Simulation summary

According to PBEsol, neutral V_S in a sheet of HfSTe (36-atom cell) (remark: doubtful) has a work function φ of 4.5 eV. At the revPBE level, PNbS4(100) in I-4, no. 82 (5.6 Å film) (remark: doubtful: the cells may differ in a second way, such as a distortion that only some of them made, so their differences needn't come from the stated change) shows a computed smallest direct gap of 1.368 eV. At the r2SCAN level, PdAg3(11-20) in P-6m2, no. 187 (8.4 Å film) shows a density of states N(E) averaged over approximately EF ± 0.2 eV of 0.443 states/eV per atom. According to PBEsol, ordered Zr0.5Ti0.5N(11-20) in P-6m2, no. 187 (9.2 Å film) has a work function φ of 3.0 eV. According to optB88-vdW, a two-dimensional (2D) nanosheet of PdTa2Se5 in Cmcm, no. 63 (1 layer) has a density of states N(E) averaged over approximately EF ± 0.2 eV of 0.217 states/eV per atom. According to rev-vdW-DF2, ordered Hf0.5Zr0.5C(110) in P4/mmm, no. 123 (4.6 Å film) (remark: doubtful) has a density of states N(E) averaged over approximately EF ± 0.2 eV of 0.073 states/eV per atom. According to PW91, the (10-10) surface of NiAs-type BiNi in P63/mmc (3.6 Å film) has a density of states N(E) averaged over approximately EF ± 0.2 eV of 1.281 states/eV per atom. According to PBEsol, NbMoS4 in P-6m2, no. 187 (under +3% of biaxial strain in the (0001) plane) (remark: doubtful) has a density of states N(E) averaged over approximately EF ± 0.4 eV of 0.378 states/eV per atom. Experiment gives bulk AuSn2 (Pbca) a band gap of 0 eV (a metal, no gap). At the LDA level, AuSn2(100) in Pbca, no. 61 (6.9 Å film) shows a computed E_gap of 0.0 eV. In experiments on Pd (Fm-3m), the Poisson's ratio is 0.39 (fcc), the longitudinal speed of sound is 4.64 km/s (cubic, 0 K), the transverse speed of sound is 1.958 km/s (298 K, quasi-isotropic) and the Debye temperature is 270 K (resistivity, Bloch-Grüneisen fit, high-temperature value (theta/3 to theta)). According to MACE-MPA-0 (machine-learned potential), fcc Pd has a VRH Poisson's ratio of 0.352, a longitudinal sound speed in the polycrystalline material of 4.214 km s⁻¹, a vt (polycrystal) of 2.016 km s⁻¹ and an elastic Debye temperature θD of 270.6 K. According to PBEsol, neutral Li_i in Li2HfWO6 in R3, no. 146 (40-atom cell) (remark: doubtful) has a net magnetic moment of the simulation cell (spin only) of 0.229 μB and a largest single-site spin moment (m_max) of 0.035 μB. According to optB88-vdW, Cl_S (next to 3 Nb) in NbWS2Se2 in P3m1, no. 156 (1 in 8) has a density of states N(E) averaged over approximately EF ± 0.4 eV of 0.291 states/eV per atom. According to LDA, Nb_Si in ZnAl2SiO6 in P-3m1, no. 164 (1 in 4) (remark: doubtful: it includes the strain energy of another functional's geometry) has an energy of substitution of 0.3 eV. At the PET-OMat-S (machine-learned potential) level, the (100) surface of TaNbP2 in Imm2 (5.0 Å film) shows an E_surf of 2.6 J/m2. At the MACE-MPA-0 (machine-learned potential) level, Ni2Cu3Ag in Amm2 shows a ΔEf of 0.1 eV per atom. At the LDA level, Co4Al3Fe in Im-3m shows a density of states N(E) averaged over approximately EF ± 0.4 eV of 0.636 states/eV per atom, a spin polarization around the Fermi energy of 0.01 % and a largest single-site spin moment (m_max) of 2.613 μB. According to r2SCAN+D3(BJ)-ATM+SOC, Se substituting for N in Ti2CN in R-3m (14.3% Se) has a density of states N(E) averaged over approximately EF ± 0.4 eV of 0.332 states/eV per atom. Experiment gives bulk AlN (zincblende, F-43m) a band gap of 5.34 eV. At the HSE06@PBE level, AlN(110) in F-43m, no. 216 (9.3 Å film) shows a computed E_gap of 3.9 eV. At the SevenNet-l3i5+D3(BJ) (machine-learned potential) level, rhombohedral BiAlO3 in R3c, no. 161 shows an atomic volume of 11 Å^3/atom. In the lab, undoped Ta2O5 (phase not stated) shows a band gap of 4.2 eV (300 K). According to HSE06, Hf_Ta in Ta2O5 in Pbam, no. 55 (1 in 8) has a computed largest eigenvalue gap in the neighborhood of the Fermi level of 3.929 eV and a computed E_LUMO − E_HOMO of 0.000 eV. According to LDA (VWN), a sheet of CdI2-type MgI2 in P-3m1 (2 layers) has a CBM effective mass of 0.41 m₀. Experimentally, bulk SnO2 (P42/mnm) has a band gap of 3.6 eV (0 K). According to PBE, SnO2(0001) in P3221, no. 154 (8.4 Å film) has a computed E_gap of 1.9 eV. In the lab, Ba2YInTe5 (Cmc21) shows a band gap of 1.36 eV (powder, diffuse reflectance). According to HSE03, Ba2YInTe5 in P21, no. 4 has a computed largest eigenvalue gap in the neighborhood of the Fermi level of 1.276 eV and a computed E_LUMO − E_HOMO of 1.276 eV. At the RPBE level, the (0001) surface of MoGaSi in P3212 (6.6 Å film) shows a density of states N(E) averaged over approximately EF ± 0.2 eV of 0.813 states/eV per atom. At the PBEsol level, ZnSiN2 in R-3m, no. 166 shows an atomic volume of 9 Å^3/atom. At the PBEsol level, AgCuS(100) in Cmcm, no. 63 (7.8 Å film) shows a VBM depth below vacuum of 5.5 eV. At the PET-OMat-S (machine-learned potential) level, ordered Co2As0.25P0.75 in Pm, no. 6 shows an arithmetic mean of the Voigt and Reuss shear moduli of 68.53 GPa, an isotropic Young's modulus in the Voigt–Reuss–Hill (VRH) scheme of 183.6 GPa, a maximum zone-centre vibrational frequency of the computational cell of 455.0 cm^-1 and a Co2P–Co2As mixing energy (Pnma endmembers as reference) of 1.526 meV/atom. At the PBEsol level, Y2Al3SnSi(010) in Cm, no. 8 (10.3 Å film) shows a work function φ of 4.0 eV. At the MACE-MPA-0 (machine-learned potential) level, Li2Sr2CTe in Pmn21 (remark: doubtful: it relaxed to a cell whose proportions differ from the given one's by over 8%) shows an atomic volume of 24 Å^3/atom. According to PBEsol, Si_Ga in InGaAlAs3 in P3m1, no. 156 (1 in 4) has a computed E_LUMO − E_HOMO of 0.000 eV. At the PBEsol level, the (100) surface of Nb2C in Pnma (5.4 Å film) shows a work function φ of 3.4 eV. According to PBE+D3(BJ), a sheet of 2H-WSSe in P63mc (2 layers) (remark: doubtful) has an EA of 3.3 eV.